When Ba4Bi2O (I4/mmm) is calculated with r2SCAN+rVV10, the magnetic moment is 0.0 μ_B/atom.
When a (001) slab of BaRhIrSb$_{2}$ (I$\bar{4}$m2) (another cut of the same face) is calculated with r2SCAN+rVV10, the surface energy is 0.8 J/m2.
When HfO2: polar orthorhombic HfO2 with 1 Si, 1 Y and 1 H added, and 2 Hf removed, structure a1a347 is calculated with PBEsol, the energy difference ΔE with respect to the starting configuration is -0.12 eV.
When vacancy-ordered double perovskite K2PdCl6 (Fm-3m) is calculated with vdW-DF-cx, the volume is 25 Å³ per atom. In experiments on K2PdCl6 (Fm-3m), the volume is 24.86 Å³/atom (diffraction).
We ran LDA on TiN on nitride planes Al·Al·Al·Al·Al·Al·Al·Al·Al·Al·Al·Al·Al·Ga on GaN at −2.2% strain, In in channel plane 2 (remark: planes in order from the GaN) and found that its sheet concentration N$_{s}$ is 30.8 10¹²/cm², its mean barrier height ⟨Φ$_{B}$⟩ is 2.11 eV, its minimum nitride-plane buckling Δz$_{min}$ is 0.58 Å, its depth of the electron gas is 3.44 Å and its sub-band separation is 1.10 eV.
We ran r2SCAN+U on a neutral O vacancy in Sr2FeO4 (I4/mmm) (O-rich) and found that its formation energy is 1.8 eV.
When La(OH)2Br (P21/m) is calculated with DD-r2SCANH with spin-orbit coupling, the calculated band gap is 6.7 eV.
We ran r2SCAN on AuO2 (P42/mnm) and found that its calculated band gap is 0.0 eV.
We ran r2SCAN+rVV10 on Zr$_{2}$Sb$_{2}$S$_{7}$ (P$\bar{3}$m1) and found that its formation energy from the elements is -1.1 eV atom⁻¹.
We ran r2SCAN on Al$_{2}$Nb$_{2}$Re$_{2}$O$_{15}$ (R$\bar{3}$m) and found that its magnetic moment is 0.0 μ_B/atom.
We ran PBE on a (0001) slab of Ba$_{2}$Y$_{4}$Rh$_{11}$ (P$\bar{3}$m1) and found that its surface energy is 0.1 J/m2.
When a (210) slab of K$_{2}$BiTaO$_{6}$ (Fm$\bar{3}$m) is calculated with r2SCAN+rVV10, the ionization potential (IP) is 5.2 eV.
When ZIF(Be) with Br at ligand site 2 and Cl at sites 4 and 5 is calculated with r2SCAN-D4, the diameter of the largest included sphere (D$_{i}$) is 8.56 Å.
When TmNiBN (P4/nmm) is calculated with r2SCAN (remark: 4f moments left out), the magnetic moment is 0.0 μ_B/atom.
When La$_{2}$LuYO$_{6}$ (P2$_{1}$/c) is calculated with r2SCAN, the formation energy from the elements is -3.8 eV atom⁻¹.
When L21 Ni$_{2}$ZrGa is calculated with r2SCAN, the formation energy from the elements is -0.5 eV atom⁻¹.